Q: What does DFT-r2SCAN give for the palladium fluoride Pd2F5 in C2?
A: The ρ is 5.48 g/cm^3, the E_compound − E_competing phases is 44 meV/atom and the atomization energy per atom is 3.21 eV atom⁻¹.

Task: estimate the G0W0 from r2SCAN result for zircon-type O4SiZr.
Answer: computed smallest vertical QP gap minus fundamental QP gap (G₀W₀ without e–h interaction) 0.28 eV

Task: estimate the r2SCAN+rVV10 result for the potassium cobalt arsenide KCo2As2 in I4/mmm.
Answer: B0 58 GPa

Q: What does r2SCAN+U give for KAgMnCl6 in I-4?
A: The maximum local moment m_max is 3.77 Bohr magnetons, the saturation magnetisation μ_0M_s is 0.00 T, the absolute spin polarisation at the Fermi level is 0.0 % and the energy change from FM to the most stable non-FM ordering is -5 meV per magnetic atom.

Task: estimate the r2SCAN+rVV10 result for GaSeSi in R-3m.
Answer: net magnetic moment μ 0.00 μB/atom

Task: estimate the DFT-r2SCAN result for B2Li2Mn3O7 in Cc.
Answer: E_form -2.25 eV atom⁻¹

Task: estimate the rev-vdW-DF2 result for the titanium chloride TiCl3 in R-3c.
Answer: average volume per atom 21.7 Å^3/atom
When TiCl3 (R-3) is measured, the volume is 24.04 Å³/atom (diffraction).

Q: What does DFT-r2SCAN give for the strontium copper neptunium nitride SrCuNpN3 in Cmcm?
A: The maximum local moment m_max is 1.24 Bohr magnetons, the saturation magnetisation μ_0M_s is 0.00 T and the energy change from FM to the most stable non-FM ordering is -25 meV per magnetic atom.

Task: estimate the DFT-r2SCAN result for BaLa2O4 in P63/mmc.
Answer: average volume per atom 17.8 Å^3/atom

Q: What does DFT-r2SCAN give for the lithium niobium nitride LiNbN2 in P63/mmc?
A: The ρ is 5.00 g/cm^3, the E_compound − E_competing phases is 74 meV/atom and the atomization energy per atom is 5.47 eV atom⁻¹.

Task: estimate the DFT-r2SCAN result for KGa(CO3)2 in R-3.
Answer: ρ 3.20 g/cm^3, E_compound − E_competing phases -60 meV/atom and atomization energy per atom 5.37 eV atom⁻¹

Task: estimate the DFT-r2SCAN result for the gadolinium rhodium antimonide GdRh6Sb4 in P-6m2.
Answer: maximum local moment m_max 7.09 Bohr magnetons, saturation magnetisation μ_0M_s 0.00 T, absolute spin polarisation at the Fermi level 0.0 % and energy change from FM to the most stable non-FM ordering -4 meV per magnetic atom

Q: What does DFT-r2SCAN give for Fe2Co2H in I4/mmm?
A: The maximum local moment m_max is 2.87 Bohr magnetons, the saturation magnetisation μ_0M_s is 2.28 T, the absolute spin polarisation at the Fermi level is 52 % and the energy change from FM to the most stable non-FM ordering is 209.4 meV per magnetic atom.

Task: estimate the DFT-r2SCAN result for the Hf-Tl compound Hf3Tl in R3m.
Answer: B0 103 GPa

Q: What does PBEsol+DMFT at 600 K with a fixed double counting, paramagnetic give for Fe4RuRh3 in Im-3m (double counting: fixed, kelvin: 600)?
A: The DMFT gap in the paramagnetic phase is 0.0 eV, the maximum persistent local magnetic moment along one axis in the paramagnetic state (DMFT) is 2.7 Bohr magnetons and the largest single-axis instantaneous local moment from dynamical mean-field theory is 2.92 Bohr magnetons.

Task: estimate the r2SCAN+rVV10 result for Li3Mg5PbSb3 in R3m.
Answer: computed Eg 0.57 eV

Q: What does DFT-PBE give for GaO4P in Imma?
A: The average volume per atom is 10.0 Å^3/atom.
Measurements on GaO4P (P3121) find a volume of 12.60 Å³/atom (173 K, diffraction).

Q: What does r2SCAN+U give for the cerium ytterbium oxide CeYb4O5 in R-3m?
A: The average volume per atom is 14.1 Å^3/atom.

Task: estimate the HSEsol result for the cesium thallium titanium oxide CsTlTiO3 in P4/nmm.
Answer: average volume per atom 17.9 Å^3/atom

Q: What does DFT-r2SCAN give for As3Eu4F2Li3 in R3m?
A: The ρ is 5.92 g/cm^3, the E_compound − E_competing phases is 54 meV/atom, the atomization energy per atom is 3.87 eV atom⁻¹ and the N(EF) is 0.40 per eV per atom.

Task: estimate the r2SCAN+D4 result for AlBr6Sb in C2/m.
Answer: average volume per atom 35.2 Å^3/atom

Task: estimate the PBEsol+U+V (U and V by linear response) result for alpha-Fe2O3 (element: Fe).
Answer: highest PBEsol+U+V on-site magnetic moment 3.80 Bohr magnetons

Task: estimate the DFT-r2SCAN result for gamma-VH2 in Fm-3m (no spin).
Answer: ρ 4.79 g/cm^3, atomization energy per atom 3.35 eV atom⁻¹ and N(EF) 0.44 per eV per atom
In the lab, VH2 (Fm-3m) shows a density of 4.55 g/cm³ and a cohesive energy of 3.42 eV per atom.

Task: estimate the DFT-r2SCAN result for the thulium manganese germanide TmMn2Ge in Cmcm (remark: 4f moments left out).
Answer: maximum local moment m_max 3.75 Bohr magnetons, saturation magnetisation μ_0M_s 0.00 T and absolute spin polarisation at the Fermi level 0.0 %

Task: estimate the DFT-HSE06 result for the sodium lutetium bismuth oxide Na2LuBiO4 in I-4m2.
Answer: computed Eg^dir 2.59 eV, ρ 7.39 g/cm^3 and E_compound − E_competing phases 56 meV/atom

Q: What does DFT-r2SCAN give for the Cs-Pd-Tl compound Cs3Pd3Tl4 in R-3m?
A: The average volume per atom is 48.6 Å^3/atom.

Task: estimate the DFT-r2SCAN result for KLiF2 in Pna21.
Answer: ρ 2.50 g/cm^3, E_compound − E_competing phases 54 meV/atom and atomization energy per atom 4.04 eV atom⁻¹

Q: What does DFT-PBE give for MgTi2H7 in R-3m?
A: The ρ is 3.12 g/cm^3, the E_compound − E_competing phases is 71 meV/atom, the atomization energy per atom is 3.07 eV atom⁻¹ and the N(EF) is 0.40 per eV per atom.

Task: estimate the DFT-r2SCAN result for VOCl in Pmmn.
Answer: current spin polarization P (maximized over direction) 0.0 %, maximum altermagnetic splitting ΔE_max 0.00 eV and average altermagnetic (AM) splitting of opposite-spin bands 0.000 eV

Task: estimate the PBE+U linear response result for Tl4Cu2Fe4O9 in P-1 (transition: Néel).
Answer: Weiss temperature from linear-response exchange parameters -1087 K, magnon band width W_mag (linear-response method) 143 meV and spin-wave velocity vsw from linear-response theory 35.0 km/s

Task: estimate the r2SCAN+rVV10 result for Ag3SbTe3 in R-3.
Answer: ρ 7.23 g/cm^3, E_compound − E_competing phases 36 meV/atom and atomization energy per atom 2.89 eV atom⁻¹

Q: What does r2SCAN+U give for K2VBr4F2 in I4/mmm?
A: The net magnetic moment μ is 0.00 μB/atom.